DFT results

Q: What does PBEsol give for rhombohedral Zr2W3Cr (R-3m, #166)?
A: The electronic density of states near the Fermi level (within about 0.2 eV) is 0.513 states/eV per atom.

Task: estimate the HSE06+D3 result for C18H4F4N4S4 (P-1).
Answer: lattice parameter a 4.080 Å, unit cell dimension b 6.652 Å, c-axis length 16.27 Å, density ρ 1.869 g/cm³, mean NN distance 1.318 Å and distance from hydrogen to the closest atom in its first coordination shell 1.081 Å
Experimentally, it has a = 3.855, b = 6.64, c = 16.61 Å (single crystal, single-crystal X-ray diffraction, on the paper's own axes).

Task: estimate the LDA result for orthorhombic Cd3STe2 (Imm2, #44).
Answer: computed Eg^dir 0.266 eV

Task: estimate the WC result for monoclinic Pb2MgZnSe4 (Pm, #6).
Answer: electron band mass 0.59 m_e

Q: What does r2SCAN give for tetragonal Ag3CuY4Te8 (P-4, #81) (on the lattice of Ag3CuIn4Te8)?
A: The electron band mass is 1.07 m_e.

Q: What does r2SCAN give for Bi6O8S (R-3)?
A: The enthalpy of formation is -1.20 eV per atom.

Task: estimate the GFN1-xTB (tight binding) result for TiSSe (I212121) (+2% uniaxial strain along [010]) (remark: doubtful: it relaxed to a cell whose proportions differ from the given one's by over 8%).
Answer: volume 23.6 Å3/atom

Task: estimate the r2SCAN result for tetragonal Mn8Ga (I4/mmm, #139) (remark: doubtful: a missing or small moment may come from starting with too little spin, or none).
Answer: enthalpy of formation 0.44 eV per atom

Q: What does PBEsol give for monoclinic Ca2WSeO8 (P2/c, #13)?
A: The hole conductivity effective mass (directional harmonic mean) is 2.280 m_e.

Task: estimate the HSE06+D3 result for Si2H6O2S (Cmcm).
Answer: computed Eg^dir 4.763 eV and hole conductivity effective mass (directional harmonic mean) 1.955 m_e

Task: estimate the PBEsol result for tetragonal Sr2CuFeO3Se (P4/nmm, #129) (remark: doubtful: a reported test of magnetic order or of stability may not show what is said of it).
Answer: total magnetic moment per atom 0.53 μ_B/atom

Task: estimate the rVV10 result for C14H20AuF12N2O2 (P2/c).
Answer: volume 9.5 Å3/atom

Q: What does PBEsol give for monoclinic ZnTeSe4 (P2/c, #13)?
A: The average Te-site bond length (6 nearest neighbors) is 2.944 Å.

Q: What does PET-OMAD-S (machine-learned potential) give for orthorhombic Hf2AuAg (Pmma, #51)?
A: The frequency of the lowest Γ-point optical mode (negative values denote imaginary frequencies) is 56.26 cm^-1.

Q: What does PBEsol give for tetragonal BaSrTi2Sn4O12 (I4mm, #107) (-2% biaxial strain in the (001) plane)?
A: The hole conductivity effective mass (directional harmonic mean) is 0.678 m_e, the energy difference ΔE with respect to the unstrained lattice is 1.393 meV per atom and the average in-plane stress (tensile positive) is -0.827 GPa.

Task: estimate the PET-OMat-S+D3(BJ) (machine-learned potential) result for monoclinic HfSSe (C2/m, #12).
Answer: volume 23.0 Å3/atom